First-principles data

compound; space group; case; theory; result; experiment
Ga3AlSbPAs2; Pm, monoclinic; (001) biaxial strain, ε = +0.75%; PET-MAD-S 1.6+D3(BJ) (machine-learned potential); "energy relative to the unstrained cell 1.136 meV/atom; mean in-plane stress, positive in tension 1.045 GPa"; -
C54 TiSi2; Fddd; -2.4% biaxial strain in the (010) plane, other dimensions held; GGA-PBEsol; "density of states at the Fermi level 0.367 states/eV per atom; mean in-plane stress, positive in tension -13.05 GPa"; -
Ru4PtCu4Al3; Cm, monoclinic; (001) biaxial strain, ε = +2%; GGA-PBE; "lattice constant a 8.353 Å; lattice constant b 4.869 Å; lattice constant c 8.355 Å; density 9.396 g/cm³; mean distance to the nearest neighbour 2.446 Å; shortest distance from Pt to its first shell of neighbours 2.393 Å"; -
CeZrNi4; F-43m, cubic; -; revTPSS; density of states within about 0.2 eV of the Fermi level 1.461 states/eV per atom; -
B3P2As; I-4m2, tetragonal; uniaxial [100] strain of -1%; MACE-MPA-0+D3(BJ) (machine-learned potential); "energy relative to the unstrained cell 0.913 meV/atom; uniaxial stress, positive in tension -2.430 GPa"; -
CaH2O2; P-3m1, trigonal; (0001) biaxial strain, ε = +3%; PBE+D3(BJ); static dielectric constant 9.5; -
Cr5Te8; P-3m1, trigonal; (0001) biaxial strain, ε = +1%; GGA-PBE; "density of states within about 0.4 eV of the Fermi level 0.448 states/eV per atom; spin polarisation near the Fermi level 66.76 %; largest spin moment on one atom 3.061 μB; energy relative to the unstrained cell 1.276 meV/atom; mean in-plane stress, positive in tension 0.743 GPa"; -
PtPdSi; P63/mmc; on the lattice of PtNiSi; GGA-PBEsol; density of states within about 0.2 eV of the Fermi level 0.432 states/eV per atom; -
KLaTi2O6; Amm2, orthorhombic; -; r²SCAN; calculated smallest direct gap 2.551 eV; -
Nb3Mo2CN4; Amm2, orthorhombic; (001) biaxial strain, ε = +0.75%; GGA-PBE; calculated band gap 0.00 eV; -
anti-CdCl2-type cesium oxide; -; (0001) biaxial strain, ε = -1.2%; GGA-PBE; calculated band gap 0.49 eV; unstrained Cs2O (R-3m): band gap = 2.0 eV
ruthenium tetroxide (RuO4); C2/c, monoclinic; -; PET-OMAD-S+D3(BJ) (machine-learned potential); volume 14.9 Å³/atom; -
hexagonal cesium cadmium bromide; -; uniaxial [0001] strain of -0.5%; GGA-PBEsol; mean electron effective mass 0.30 m_e; -
cubic germanium telluride; -; (001) biaxial strain, ε = -1.5%; GGA-PBE; volume 26.8 Å³/atom; unstrained GeTe (Fm-3m): volume = 27.16 Å³/atom (diffraction)
KLi3GeO4; P-1; -1.5% biaxial strain in the (001) plane; PBE0@PBE; calculated smallest direct gap 6.292 eV; -
CaPd2Ge2; I4/mmm, tetragonal; -; r²SCAN; density of states within about 0.2 eV of the Fermi level 0.497 states/eV per atom; -